monoclinic WTi2SiC4 (#6)
functional: MN15-L
theoretical E_g: 0.00 eV

monoclinic ZrTiNbN3 (#15)
functional: HSE12s
theoretical E_g: 0.00 eV

hexagonal Sc2GeN (#194)
functional: HSE06
theoretical E_g: 0.00 eV

monoclinic ordered SrNiSn0.5Ge1.5 (#8)
functional: HSEsol
theoretical E_g: 0.00 eV

orthorhombic YB2C (#55), (010) slab, 6.8 Å thick film
functional: optB86b-vdW
theoretical E_g: 0.00 eV

trigonal ordered Mg0.25Cd0.75Se0.75Te0.25 (#156), (11-20) slab, 8.7 Å thick film
functional: HSE06
theoretical E_g: 2.42 eV

tetragonal RhSn4 (#142), (001) slab, 11.6 Å thick film
functional: HSE06
theoretical E_g: 0.00 eV

monoclinic ordered Cd0.6Zn0.3Hg0.1Se0.2Te0.8 (#6)
functional: HSE06
theoretical E_g: 1.25 eV

tetragonal ordered In0.8Al0.2P0.6Sb0.4 (#119), (100) slab, 6.4 Å thick film
functional: HSE06
theoretical E_g: 0.53 eV

monoclinic ScSbO4 (#14), (001) slab, 13.2 Å thick film
functional: HSE06
theoretical E_g: 3.87 eV

TaMo2C, thin (11-20)-oriented layer, ≈8-Å-thick layer with the outermost Mo substituted by W, indices in the ordered crystal's lattice basis
functional: HSE06
theoretical E_g: 0.00 eV

trigonal UBi2O6 (#164), (11-20) slab, 7.7 Å thick film
functional: HSE06
theoretical E_g: 3.01 eV

monoclinic RhAu3Cu4 (#12), (100) slab, 8.0 Å thick film
functional: HSE06
theoretical E_g: 0.00 eV

rhombohedral ordered SrZn0.25Hg0.75O2 (#166)
functional: LDA
theoretical E_g: 2.10 eV

MgSnN2 (Pna21), (100) surface, 5.9 Å film
functional: HSE06
theoretical E_g: 1.51 eV
observed: bulk MgSnN2 (alloy, Fm-3m): band gap 2.3 eV

rhombohedral ordered W0.625Mo0.375 (#155), (10-10) slab, 10.2 Å thick film
functional: HSE06
theoretical E_g: 0.00 eV